Calculated properties

crystal, space group, system, method, remark, result, observed
α-Pt2Si, -, -, PET-OMAD-S (machine-learned potential), doubtful, single-crystal elastic constant C44 55.03 GPa; Poisson's ratio (Hill) 0.414; longitudinal sound speed in the polycrystalline material 4.261 km/s; polycrystalline shear wave velocity 1.631 km/s; Debye temperature Θ_D from the average sound velocity 222.1 K, -
C15 TaV2, -, "neutral tantalum vacancy (Vac_Ta), 24 atoms per supercell", TPSS, doubtful, N(E) within ~0.4 eV of E_F 1.208 states/eV per atom, -
SrAg2Hg(001) slab, "Cmcm, orthorhombic", d_slab = 3.8 Å, r2SCAN, -, N(E) within ~0.2 eV of E_F 0.487 states/eV per atom, -
VPt2Si3, "Pmc21, orthorhombic", "neutral platinum vacancy (Vac_Pt) (next to 2 Pt, 5 Si and 3 V), 24 atoms per supercell", LDA, -, average outward breathing displacement of the defect's nearest neighbours -0.059 Å; largest host-atom relaxation distance 0.182 Å, -
PdSn4(001) slab, "Ccce, orthorhombic", d_slab = 9.6 Å, PET-OMat-S (machine-learned potential), -, γ_surf 0.6 J/m2, -
Ni2P, "P31m, trigonal", "neutral phosphorus on the nickel site (PNi) (11-fold site), 27-atom supercell, P-rich conditions", LDA, doubtful: it includes the strain energy of another functional's geometry, E_form 1.2 eV, -
Pt3SeS5, "P3m1, trigonal", "neutral sulfur on the selenium site (SSe), 36 atoms per supercell", optB88-vdW, -, N(E) within ~0.4 eV of E_F 0.137 states/eV per atom, -
Al3P2As, "C222, orthorhombic", -, r2SCAN, -, theoretical largest energy gap near the Fermi level 1.677 eV; theoretical E_LUMO − E_HOMO 1.677 eV, -
rhombohedral BiFeO3, "R3c, rhombohedral", -, r2SCANh, -, theoretical largest energy gap near the Fermi level 3.012 eV; theoretical E_LUMO − E_HOMO 3.012 eV; highest spin moment of any atom 4.085 μB, "ordered moment = 4.11 μB (rhombohedrally distorted perovskite, single crystal, for Fe)"
ZrMoN2(11-20) slab, "P-6m2, hexagonal", d_slab = 5.5 Å, revPBE, doubtful: it includes the strain energy of another functional's geometry, γ_surf 0.9 J/m2, -
NaCd(010) slab, "Pmmn, orthorhombic", d_slab = 7.8 Å, LDA, -, γ_surf 0.5 J/m2, -
CuZnO2, "P3m1, trigonal", "neutral oxygen vacancy (VO) (next to 1 Cu and 3 Zn), 36 atoms per supercell", LDA, -, N(E) within ~0.4 eV of E_F 0.521 states/eV per atom, -
Si3C, "P3m1, trigonal", -, r2SCAN, -, N(E) within ~0.4 eV of E_F 0.168 states/eV per atom, -
hafnon (HfSiO4), -, "niobium incorporated on the hafnium sublattice (NbHf), 1 of 6 replaced", PET-OMat-S (machine-learned potential), -, substitution energy E_sub 3.9 eV, -
Sn3Si5Ge4, "P31m, trigonal", -, PET-OMat-S (machine-learned potential), -, longitudinal sound speed in the polycrystalline material 5.048 km/s; polycrystalline shear wave velocity 2.993 km/s; Debye temperature Θ_D from the average sound velocity 336.2 K, -
Cr3Si, Pm-3n, -, LAK, -, N(E) within ~0.4 eV of E_F 0.630 states/eV per atom, -